Calculations on fluorite CaF₂ (+1.5% uniaxial strain along [110]) with PBE+D3(BJ) yield a strain energy of 0.773 meV/atom and an applied uniaxial stress (σ > 0 for tension) of 1.348 GPa.

With DFT (PBEsol), we obtain for AlB2 (P6/mmm) a lowest optical phonon frequency at Γ (imaginary shown as negative) of 299.0 1/cm.

In experiments on TiBaO3 (P4mm), the density is 6.04 g/cm³. With DFT (PBEsol), we obtain for TiBaO₃ (P6₃/mmc) a crystal density of 5.361 g cm⁻³, an average nearest-neighbour interatomic distance of 2.147 angstrom, a unit-cell parameter a of 5.755 angstrom, a unit-cell edge length c of 5.036 angstrom and a mean distance d_avg of the 6 nearest atoms from the Ti site of 1.964 angstrom.

With DFT (PBEsol), we obtain for a nanosheet of NbSeTe (on the lattice of ReSeTe) a WF of 4.9 eV.

With DFT (PBEsol), we obtain for P₂Se₅ (Fdd2) (+1.2% biaxial strain in the (100) plane) a unit-cell parameter a of 10.04 angstrom, a cell parameter along the b axis of 22.73 angstrom, a unit-cell edge length c of 6.966 angstrom, a crystal density of 3.816 g cm⁻³, an average nearest-neighbour interatomic distance of 2.169 angstrom and a smallest first-neighbour distance of selenium of 2.074 angstrom.

With revPBE, we obtain for FeMn₂CSn (P4/mmm) a density of states within about 0.2 eV of the Fermi energy of 0.839 states/eV per atom, a DOS spin polarization near E_F of -19.74 % and a largest atomic spin magnetic moment of 1.624 Bohr magnetons.

Calculations on a nanosheet of InBiSeTe₂ with revPBE yield a calculated lowest direct bandgap of 0.933 eV.

Calculations on SnPbO3 (Amm2) (-1.2% biaxial strain in the (001) plane) with DFT-LDA yield an electron effective mass m* of 0.28 m_0.

With r2SCAN meta-GGA, we obtain for L12 InAg₃ a lowest optical phonon frequency at Γ (imaginary shown as negative) of 90.13 1/cm.

Calculations on In₂SeS (R3m) with PBE+D3 yield an electron effective mass m* of 0.10 m_0.

With DFT-LDA, we obtain for Au₂SiP₂ (Cmcm) (at 3 GPa) a density of states within about 0.2 eV of the Fermi energy of 0.307 states/eV per atom.

With DFT-LDA, we obtain for ZrHfSSe₃ (P3m1) (remark: doubtful: the gap is so narrow that the bands may be crossed or inverted) a calculated lowest direct bandgap of 0.848 eV.

Calculations on BiAlCa₄ (P4mm) with PET-MAD-S 1.6 (machine-learned potential) yield a lowest optical phonon frequency at Γ (imaginary shown as negative) of 72.24 1/cm.

Calculations on InBSb₂ (R3m) with MACE-MPA-0 (machine-learned potential) yield an elastic stiffness c44 of 19.13 GPa, a polycrystalline Poisson's ratio ν (Hill average) of 0.336, an empirical Vickers hardness estimate of 2.167 GPa, a polycrystalline P-wave velocity of 3.150 km s⁻¹, a transverse elastic wave velocity in the polycrystal of 1.566 km s⁻¹ and a Debye temperature from elastic wave velocities of 176.2 K.

Calculations on Ni₂SSe (R3̄m) with vdW-DF (remark: without LO-TO splitting) yield a highest Γ-point phonon frequency of 256 1/cm.

With PET-OMat-S (machine-learned potential), we obtain for PbSiGe₂ (R3m) an enthalpy of formation of 0.2 eV atom⁻¹.

With SevenNet-0 (machine-learned potential), we obtain for Ni₆MoNb (P6̄m2) an elastic stiffness c44 of 47.99 GPa, a polycrystalline Poisson's ratio ν (Hill average) of 0.377, a polycrystalline P-wave velocity of 5.540 km s⁻¹, a transverse elastic wave velocity in the polycrystal of 2.464 km s⁻¹ and a Debye temperature from elastic wave velocities of 360.7 K.

With MACE-MPA-0 (machine-learned potential), we obtain for Ni₆FeMn (Fm3̄m) (-2.25% biaxial strain in the (001) plane, other dimensions held) a strain energy of 18.21 meV/atom and a mean in-plane stress (negative in compression) of -12.28 GPa.

As measured, RbBr (Fm-3m) has a volume of 40.65 Å³/atom (diffraction). Calculations on RbBr (Pm3̄m) with PET-OMat-S+D3(BJ) (machine-learned potential) yield a volume per atom of 35 Å^3/atom.

With DFT (PBE), we obtain for rock-salt AgCl (Fm3̄m) (-3% biaxial strain in the (110) plane) a strain energy of 4.208 meV/atom and a mean in-plane stress (negative in compression) of -0.982 GPa.

Calculations on GeZrO₃ (Amm2) (on the lattice of GeSnO3) with PW91 yield an electron effective mass m* of 0.55 m_0.

With PW91, we obtain for Cd₂K₂PSb (P3m1) (remark: doubtful: it includes the strain energy of another functional's geometry) an enthalpy of formation of -0.3 eV atom⁻¹.

Calculations on Li₂Na₂TeSe₃ (P3m1) (at 0.5 GPa) with DFT (PBE) yield a unit-cell parameter a of 4.529 angstrom, a unit-cell edge length c of 10.79 angstrom, a crystal density of 3.675 g cm⁻³, an average nearest-neighbour interatomic distance of 2.737 angstrom, a smallest first-neighbour distance of sodium of 2.880 angstrom and a maximum distance from Na to its first-shell neighbors of 3.033 angstrom.

In experiments on unstrained PdSe2 (Pbca), the band gap is 0.4 eV (thermal gap). Calculations on cubic PdSe₂ (+1.5% biaxial strain in the (001) plane) with rVV10 yield a calculated energy gap of 0.0 eV.

Calculations on NbTa₂N₃ (P3) with r2SCAN meta-GGA (remark: doubtful: the average over energy may be far from the value at the Fermi level itself, and can even change the other way) yield a density of states within about 0.4 eV of the Fermi energy of 0.109 states/eV per atom.

Calculations on CrV₃O₈ (Cmmm) (+1% biaxial strain in the (001) plane) with DFT (PBEsol) yield a unit-cell parameter a of 6.433 angstrom, a cell parameter along the b axis of 6.458 angstrom, a unit-cell edge length c of 5.588 angstrom, a crystal density of 4.761 g cm⁻³, an average nearest-neighbour interatomic distance of 1.888 angstrom and a smallest first-neighbour distance of chromium of 1.926 angstrom.

With DFT (PBE), we obtain for a nanosheet of SnTe₂ a density of states within about 0.2 eV of the Fermi energy of 0.506 states/eV per atom and an average in-plane Young's modulus of the sheet of 17.56 N/m.

With DFT (PBEsol), we obtain for SnZrBa₂O₆ (P4/mmm) a crystal density of 6.746 g cm⁻³, an average nearest-neighbour interatomic distance of 2.241 angstrom, a unit-cell parameter a of 5.854 angstrom, a unit-cell edge length c of 4.170 angstrom and a mean distance d_avg of the 5 nearest atoms from the Sn site of 2.066 angstrom.

With DFT (PBE), we obtain for Mn₃MgLi₂O₈ (R3̄m) a volume per atom of 10 Å^3/atom.

Experiment gives Zn3Mn (P63/mmc) a = 2.75 Å (ε', Ni3Sn type, hcp subcell, metastable quenched phase). Calculations on Zn₃Mn (P6₃/mmc) with DFT (PBE) yield a unit-cell parameter a of 5.469 angstrom, a unit-cell edge length c of 4.327 angstrom, a crystal density of 7.440 g cm⁻³, an average nearest-neighbour interatomic distance of 2.670 angstrom and a min. NN distance for Zn of 2.670 angstrom.

Calculations on ScTaO4 (Pc) (at 12 GPa) with TPSS yield a calculated energy gap of 3.6 eV.

With vdW-DF-cx, we obtain for HgBe₃S₂Te₂ (R3m) an enthalpy of formation of -0.4 eV atom⁻¹.